The (11$\bar{2}$0) surface of NiAs-type CrTe [P6$_{3}$/mmc, #194] (film thickness 4.0 Å) was studied in DFT (LDA), where its magnetization M equals 1.8 μB per atom.
Within BLYP, the (100) surface of LiSc [P4/nmm] (6.4 Å film) (remark: doubtful: it includes the strain energy of another functional's geometry) is found to have a specific surface energy of 0.7 J/m2.
Co$_{2}$PtNi$_{3}$Si$_{6}$ [Pm, #6] was studied in SevenNet-l3i5 (machine-learned potential), where its bulk modulus B equals 185 GPa.
Hf$_{2}$ZrS$_{3}$Se$_{3}$ [Cm, #8] was studied in HSE06@PBE, where its calculated direct gap E$_{g}$,dir equals 1.639 eV.
A Br substitutional (BrSe) in t-Se (1-in-27 replacement) was studied in hybrid DFT (HSE06), where its total spin magnetic moment of the cell equals 1 Bohr magnetons and its maximum local spin moment equals 0.113 Bohr magnetons.
PdAuSn$_{8}$ [C222, #21] was studied in PET-OMat-S (machine-learned potential), where its bulk modulus B equals 50 GPa.
Within hybrid DFT (HSE06), a two-dimensional structure of Bi$_{4}$Te$_{3}$Se$_{3}$ is found to have a conduction band minimum below the vacuum level of 4.7 eV.
NbMo$_{5}$ [Cmmm, #65] was studied in DFT-PBEsol, where its a-axis lattice constant equals 3.148 Å, its unit-cell parameter b equals 4.467 Å, its cell length c equals 13.34 Å, its calculated density equals 10.14 g/cm^3, its mean nearest-neighbor separation equals 2.699 Å and its minimum interatomic distance equals 2.689 Å.
A two-dimensional structure of HfZrSe$_{2}$Te$_{2}$ [C2/m, #12] (thickness of 2 layers) was studied in DFT (LDA), where its calculated E$_{g}$ equals 0.0 eV.
Within DFT-PBEsol, a neutral H vacancy (VH) (next to 1 F) in H$_{4}$PF [P6$_{3}$mc, #186] (36-atom supercell, elemental reference states) is found to have a defect formation enthalpy ΔH$_{f}$ of 2.0 eV.
Within DFT (r2SCAN), SnGe2SeTe2 [P3m1] (remark: doubtful: it includes the strain energy of another functional's geometry) is found to have an E$_{f}$ of -0.2 eV per atom.
The (11$\bar{2}$0) surface of MnCoGe [P6$_{3}$/mmc, #194] (film thickness 4.0 Å) was studied in DFT (LDA) (remark: doubtful: it includes the strain energy of another functional's geometry), where its specific surface energy equals 2.1 J/m2.
Ba$_{2}$AlSbO$_{6}$ [P4/mmm, #123] was studied in DFT-PBE, where its a-axis lattice constant equals 4.031 Å and its cell length c equals 8.147 Å.
Substitutional F on the O site (FO) (4-fold site) in BaPbZr$_{2}$O$_{6}$ [Pmm2, #25] (with 8.33% fluorine) was studied in DFT-PBEsol, where its a-axis lattice constant equals 4.185 Å, its unit-cell parameter b equals 8.376 Å, its cell length c equals 4.226 Å, its mean distance between the dopant and its 2 nearest neighbours equals 2.230 Å and its relative change in volume per atom equals 1.386 %.
Within DFT-PBE, In$_{3}$Ga$_{2}$As$_{4}$Sb [Imm2, #44] is found to have an E$_{f}$ of -0.2 eV per atom.
Within DFT-PBEsol, the (10-10) surface of Zr3C2N [P6322] (9.7 Å film) is found to have an electron work function of 3.3 eV.
The (001) surface of CrB-type NbB [Cmcm] (7.9 Å film) was studied in DFT-PBE, where its mean nearest-neighbor separation equals 2.065 Å, its geometric slab thickness excluding atomic radii equals 6.208 Å and its minimum interatomic distance equals 1.768 Å.
The (11$\bar{2}$0) surface of MgHgZnS$_{3}$ [P3m1, #156] (film thickness 4.0 Å) was studied in HSE06@PBE, where its conduction band minimum below the vacuum level equals 3.2 eV.
Ni$_{2}$B [I4/mcm, #140] was studied in DFT-PBE, where its DOS within ~0.2 eV of E$_{F}$ equals 0.633 states/eV per atom.
Within optB88-vdW, ZrAsBr [P3m1] (remark: doubtful) is found to have a direction-averaged hole mass m$_{h}$ (harmonic mean) of 1.278 m₀.
Within PBE+D3, the (11-20) surface of Al2PAs [R3m] (6.0 Å film) (remark: doubtful: it includes the strain energy of another functional's geometry) is found to have a specific surface energy of 1.0 J/m2.
AlIn [P4/mmm, #123] was studied in DFT (r2SCAN), where its mean atomic volume equals 21 Å3/atom.
CsCl-type ScRu was studied in DFT-PBE, where its mean atomic volume equals 17 Å3/atom. Experimentally, ScRu (Pm-3m) has a volume of 16.43 Å³/atom (diffraction).
Within MACE-MPA-0 (machine-learned potential), Ti3Nb2Ru5 [P2/m] is found to have an E$_{f}$ of -0.5 eV per atom.